DFT results

With DFT-r2SCAN, we obtain for CuMoO4 (C2/c) an onset of strong absorption (10 per μm) of 2.518 eV, a reflectance at 589 nm of 25.05 %, a refractive index at 589 nm of 2.973, an extinction coefficient at 589 nm of 0.286, a refractive index at 193 nm of 1.901 and an extinction coefficient at 193 nm of 0.895.
As measured, ZrSe2 (P-3m1) has a band gap of 1.1 eV (film, doped, 1 layer, 300 K, ARPES). With HSE06+D3, we obtain for a free-standing 2D crystal of ZrSe2 (R-3m) (4-layer-thick film) a calculated band gap of 1.01 eV.
Calculations on a (10-10)-oriented SnPtLu surface (P-62m) (film thickness 19.1 Å) with r2SCAN+SOC yield a work function of 3.63 eV.
Calculations on a (1 1 1)-oriented Ni2B surface (Fm-3m) (film thickness 8.3 Å) with DFT (LDA) (remark: doubtful: it includes the strain energy of another functional's geometry) yield a surface energy of 2.25 J/m2.
With DFT-PBEsol, we obtain for a (0 1 0)-oriented CoRu2Mn3As3 surface (Amm2) (film thickness 22.0 Å) a net moment of 1.26 μB/atom.
Calculations on the Mo(Sn) defect in stannite SnCdCu2S4 (I-42m) (1 out of 5) with DFT-PBEsol (remark: doubtful: the moment doesn't fit the electron count, so bands are partly filled on this k-mesh) yield a net spin moment of the cell of 1.752 μB and a largest spin moment on one atom of 1.178 μB.
With r2SCAN0, we obtain for the neutral V(S) defect (site 5 of 6) in Zn5Hg2S6Te (R3m) (42-atom supercell) a calculated widest gap near the Fermi level of 1.389 eV and a calculated gap between filled and empty levels of 1.389 eV.
With mBEEF, we obtain for a (11-20)-oriented Al2Sc surface (P6/mmm) (film thickness 6.7 Å) a work function of 4.39 eV.
With DFT-HSE06, we obtain for vanadium at the niobium position in ordered Ta0.75Nb0.25Mo (P4/mmm) (1 out of 4) a density of states within about 0.4 eV of the Fermi level of 0.624 states/eV per atom.
With MS-B86bl, we obtain for Hg substituting for Ga in Cu2Ga2SeTe3 (C2) (1 in 8) (remark: doubtful: it includes the strain energy of another functional's geometry) a substitution energy of 0.68 eV.
With DFT-r2SCAN, we obtain for Fe substituting for Cu in Ba2CuZn (P63/mmc) (1 in 8) (remark: doubtful) a spin polarisation near the Fermi level of 1.96 % and a net spin moment of the cell of 2.765 μB.
With DFT-r2SCAN, we obtain for the neutral V(Ba) defect in Zn2Ni3Ba (P6/mmm) (36-atom supercell) a mean outward shift of the defect site's first shell of neighbours of 0.039 Å and a largest shift of a host atom of 1.277 Å.
Calculations on the neutral Pt(Al) defect in AlPtY2 (P4/mmm) (32-atom supercell) with DFT-HSE06 yield a density of states within about 0.4 eV of the Fermi level of 0.385 states/eV per atom.
Calculations on vanadium at the niobium position in W2NbS3Se3 (P3m1) (1 out of 4) with r2SCAN+D3(BJ) yield a substitution energy of 0.19 eV.
With DFT-r2SCAN, we obtain for the neutral Vac(Te) defect (4-fold site) in AgV4Te8 (I-4m2) (26-atom supercell) a density of states within about 0.4 eV of the Fermi level of 0.493 states/eV per atom, a spin polarisation near the Fermi level of 50.30 %, a net spin moment of the cell of 13.68 μB and a largest spin moment on one atom of 2.056 μB.
With PET-OMat-S (machine-learned potential), we obtain for the (110) surface of Ti4CuGa5 (P4/m) (8.8 Å film) a surface energy of 1.80 J/m2.
Calculations on a (1 0 1)-oriented Hf2La2O5Se2 surface (I4/mmm) (film thickness 4.0 Å) with N12 yield an ionization energy of 4.73 eV.
With DFT (LDA), we obtain for a (1 0 0)-oriented Al8In surface (I4/mmm) (film thickness 13.2 Å) a density of states within about 0.2 eV of the Fermi level of 0.397 states/eV per atom.
Calculations on a (0 0 1)-oriented CoZrGe surface (Pnma) (film thickness 3.6 Å) with SOGGA yield a calculated band gap of 0.00 eV.
Calculations on Y3Mg2 (P4/mmm) with DFT-r2SCAN yield a density of states within about 0.4 eV of the Fermi level of 1.145 states/eV per atom.
With DFT-PBEsol, we obtain for a neutral Sc vacancy (12-fold site) in Sc6RuBi2 (P-62m) (27-atom cell) a density of states within about 0.4 eV of the Fermi level of 0.976 states/eV per atom.
Experiment gives LiCl (Fm-3m) a volume of 17.00 Å³/atom (diffraction). With DFT-r2SCAN, we obtain for LiCl (P4_2/mnm) a volume of 21.3 Å³/atom.
With r2SCAN+rVV10, we obtain for the neutral F(i) defect in CoLaN3 (C2/m) (30-atom supercell) a net spin moment of the cell of 1 μB and a largest spin moment on one atom of 0.275 μB.
With SG4, we obtain for Fr2KAgF6 (Fm-3m) a density of states within about 0.4 eV of the Fermi level of 0.554 states/eV per atom.